Calculated properties

K2CoCr4O14·2H2O (P-1) | HSE06 | computed min. direct gap: 2.98 eV
orthorhombic CuK₂Cl₃F (Amm2) | r2SCAN+rVV10 | computed min. direct gap: 1.50 eV
monoclinic O₂SnF₅ (C2) | HSE06 | computed min. direct gap: 2.87 eV | computed E_gap with SO coupling: 2.86 eV
triclinic CoCeCl₆ (P-1) | HSE06 | computed min. direct gap: 2.59 eV
monoclinic SbP₄O₁₂ (P2₁) | r²SCAN | computed min. direct gap: 1.94 eV | computed E_gap with SO coupling: 0.62 eV
monoclinic Ga₂HgSe₂S₂ (C2) | HSE06 | computed min. direct gap: 2.19 eV | computed E_gap with SO coupling: 2.13 eV | computed direct gap E_g,dir with spin-orbit coupling included: 2.13 eV
Y3BSe6 (Cmc21) | r2SCAN+rVV10 | computed min. direct gap: 1.91 eV
orthorhombic PbK₂I₄ (Cmmm) | r2SCAN+rVV10 | computed min. direct gap: 3.48 eV | computed E_gap with SO coupling: 2.63 eV
orthorhombic MoBaOF₄ (Pbcm) | r2SCAN+U | computed min. direct gap: 1.23 eV
CeGdO2Te (I4mm) | HSE06 | computed min. direct gap: 2.45 eV
rhombohedral Mn₃RbCs₂Cl₉ (R-3m) | HSE06 | computed min. direct gap: 5.38 eV
rhombohedral HfP₂S₆ (R3) | HSE06 | computed min. direct gap: 2.96 eV | computed E_gap with SO coupling: 2.87 eV | computed direct gap E_g,dir with spin-orbit coupling included: 2.92 eV
rhombohedral BiTlLiRb (R3m) | HSE06 | computed min. direct gap: 1.14 eV | computed E_gap with SO coupling: 0.00 eV
orthorhombic AuCs₃F₂ (Pmc2₁) | HSE06 | computed min. direct gap: 2.90 eV | computed E_gap with SO coupling: 2.81 eV | computed direct gap E_g,dir with spin-orbit coupling included: 2.83 eV
triclinic CoCu₃K₂F₁₂ (P-1) | HSE06 | computed min. direct gap: 1.32 eV
monoclinic Cs₆HBr₅ (C2/m) | HSE06 | computed min. direct gap: 4.23 eV | computed E_gap with SO coupling: 4.16 eV
trigonal IrRhCaP₂ (P3₂21) | HSE06 | computed min. direct gap: 0.68 eV | computed E_gap with SO coupling: 0.55 eV | computed direct gap E_g,dir with spin-orbit coupling included: 0.61 eV
monoclinic SnGaF₄ (C2/m) | r²SCAN | computed min. direct gap: 3.91 eV | computed E_gap with SO coupling: 3.73 eV
wurtzite-stannite ZnAg₂GeS₄ | GW (G0W0@r2SCAN) | computed min. direct gap: 2.00 eV | VBM quasiparticle weight Z: 0.76 | QP weight at the CBM: 0.80 | computed E_gap with SO coupling: 2.00 eV | computed direct gap E_g,dir with spin-orbit coupling included: 2.00 eV; vs lab value: ZnAg2GeS4 (tetragonal, I-42m): band gap 2.5 eV
cubic NpPbK₂O₆ (Fm-3m) | r²SCAN | computed min. direct gap: 1.38 eV | computed E_gap with SO coupling: 1.27 eV
tetragonal MoLa₂O₆ (I4₁/acd) | HSE06 | computed min. direct gap: 4.14 eV | computed E_gap with SO coupling: 4.00 eV; vs lab value: optical gap 3.65 eV (at an unstated temperature, by reflection spectroscopy, on a powder)
NpBr4F (I4/m) | HSE06 | computed min. direct gap: 1.77 eV
tetragonal EuCa₂NaF₈ (I4/mmm) | r²SCAN | computed min. direct gap: 1.13 eV
monoclinic V₂S₃ (P2₁/m) | HSE06 | computed min. direct gap: 1.24 eV
orthorhombic CaBaSi (Pnma) | GW (G0W0@r2SCAN) | computed min. direct gap: 0.73 eV | VBM quasiparticle weight Z: 0.70 | QP weight at the CBM: 0.73 | computed E_gap with SO coupling: 0.73 eV | computed direct gap E_g,dir with spin-orbit coupling included: 0.73 eV
rhombohedral PbK₆F₈ (R-3) | HSE06 | computed min. direct gap: 6.47 eV | computed E_gap with SO coupling: 5.81 eV | computed direct gap E_g,dir with spin-orbit coupling included: 5.84 eV
rhombohedral PaOSeCl (R3m) | HSE06 | computed min. direct gap: 2.41 eV | computed E_gap with SO coupling: 1.80 eV | computed direct gap E_g,dir with spin-orbit coupling included: 2.14 eV
rhombohedral Fe₂SiO₄ (R-3) | HSE06 | computed min. direct gap: 3.21 eV
2H-CoBaO₃ | GW (G0W0@HSE06) | computed min. direct gap: 2.74 eV | computed E_gap with SO coupling: 2.66 eV | abs(E_VBM↑ − E_VBM↓): 0.41 eV | magnitude of the conduction-band-edge exchange splitting: 0.58 eV | VBM quasiparticle weight Z: 0.73 | QP weight at the CBM: 0.71
TlGaP4O12 (C2/m) | r²SCAN | computed min. direct gap: 5.57 eV | computed E_gap with SO coupling: 5.39 eV
orthorhombic SnPtTe (Pca2₁) | HSE06 | computed min. direct gap: 0.38 eV | computed E_gap with SO coupling: 0.17 eV | computed direct gap E_g,dir with spin-orbit coupling included: 0.30 eV
orthorhombic Rb₂H₅B (Imm2) | HSE06 | computed min. direct gap: 4.84 eV | computed E_gap with SO coupling: 4.84 eV